Simulation summary

formula	space group	case	functional	result	observed
monoclinic Nb6C5	#12	-	PBE	lattice parameter along the a axis 5.495 Å; cell parameter along the b axis 9.491 Å; cell length c 5.481 Å; ρ_calc 7.618 g/cm3; avg. NN distance rNN 2.147 Å; β (conventional cell) 109.7 °	a = 5.447, b = 9.435, c = 5.447 Å (diffraction, on the paper's own axes)
merenskyite (PdTe2)	-	(0001) in-plane biaxial strain of +2%	MACE-MPA-0 (machine-learned potential)	strain energy 6.123 meV/atom; average in-plane normal stress (+ tensile, − compressive) 1.908 GPa	-